{"compound": "Sr2ScRuO6", "space_group": "Fm-3m, No. 225", "system": "constrained to the Ba2ScRuO6 lattice", "method": "DFT-HSE06", "calculated energy gap [eV]": 1.94}
{"compound": "Zr4CN3", "space_group": "Cmmm", "method": "DFT-PBEsol", "calculated energy gap [eV]": 0.00}
{"compound": "ordered Sc0.5Al0.5N", "space_group": "C2/m, No. 12", "method": "DFT-PBEsol", "calculated energy gap [eV]": 1.40}
{"compound": "rock-salt ZnO", "space_group": "Fm-3m, No. 225", "system": "(110)-plane biaxial strain: +0.75%", "method": "DFT-HSE06", "calculated energy gap [eV]": 2.44, "experiment": "unstrained ZnO (P63mc): band gap 3.2 eV (300 K)"}
{"compound": "HgSbP", "space_group": "Cm", "system": "+1.6% uniaxial strain along [010], other dimensions held", "method": "rVV10", "calculated energy gap [eV]": 0.00}
{"compound": "CaBe2P2", "space_group": "P-3m1, No. 164", "method": "DFT-PBEsol", "calculated energy gap [eV]": 0.62}
{"compound": "Nb3TiC2N2", "space_group": "Pmm2", "method": "HSE12+SOC", "calculated energy gap [eV]": 0.00}
{"compound": "Li2TiTeO6", "space_group": "R3, No. 146", "method": "DFT-r2SCAN", "calculated energy gap [eV]": 3.37, "experiment": "Li2TiTeO6 (Pnn2): band gap 3.67 eV"}